| formula | space group | functional | remark | magnetic moment [μB/atom] | experimental value |
|---|---|---|---|---|---|
| Heusler Mn2VAl | - | HSE06 | - | 1.22 | saturation moment per atom = 0.485 μB (full Heusler, 5 K, magnetisation) |
| rhombohedral BiFeO3 | R3c | vdW-DF-cx | in its own antiferromagnetic order | 0.00 | BiFeO3 (perovskite): saturation moment per atom = 0.01 μB (in a saturating field, 5 K, weak ferromagnetism of canted antiferromagnet, epitaxial film, SQUID magnetometry) |
| cubic CoO | Fm-3m | optB86b-vdW | in its own antiferromagnetic order | 0.00 | - |
| spinel LiTi2O4 | Fd-3m | vdW-DF3-opt2 | - | 0.00 | - |
| FeOCl | Pmmn | r²SCAN+rVV10 | in its own antiferromagnetic order | 0.00 | - |
| L12 ScRh3 | - | optB88-vdW | - | 0.00 | - |
| V2GeC | P63/mmc | LDA | - | 0.00 | - |
| RbCoF3 | Pm-3m | revPBE+D3 | in its own antiferromagnetic order | 0.00 | - |
| natalyite (NaVSi2O6) | - | r2SCAN | in its own antiferromagnetic order | 0.00 | - |
| CoPt3 | Pm-3m | r2SCAN | - | 0.77 | saturation moment per atom = 0.7 μB |
| BaDy2CuO5 | Pnma | r²SCAN+D4 | in its own antiferromagnetic order; 4f moments left out | 0.00 | - |
| D88 Ti5Si3 | - | HSEsol | - | 0.00 | - |
| PbO-type FeSe | - | HSEsol | in its own antiferromagnetic order | 0.00 | - |
| CdI2-type CoI2 | - | PBEsol | - | 0.33 | - |
| BaCuB2O5 | C2 | r²SCAN+rVV10 | in its own antiferromagnetic order | 0.00 | - |
| CeIr2 | Fd-3m | r²SCAN-L | - | 0.00 | - |
| ZnMn2O4 | I41/amd | r²SCAN+U | in its own antiferromagnetic order | 0.00 | - |
| MoI2 | Cmce | HSE06 | it relaxed far from the starting structure | 0.00 | - |
| Ba2CuTeO6 | C2/m | vdW-DF-cx | in its own antiferromagnetic order | 0.00 | - |
| B2 ZrCo | Pm-3m | PBE0 | - | 0.49 | - |
| BaFe2Se3 | Pnma | BEEF-vdW | in its own antiferromagnetic order | 0.00 | - |
| Heusler Ni2TiSn | - | PBEsol | - | 0.00 | - |
| hexagonal CrH | - | vdW-DF3-opt2 | - | 0.00 | - |
| Ti3SiC2 | P63/mmc | RPBE | - | 0.00 | - |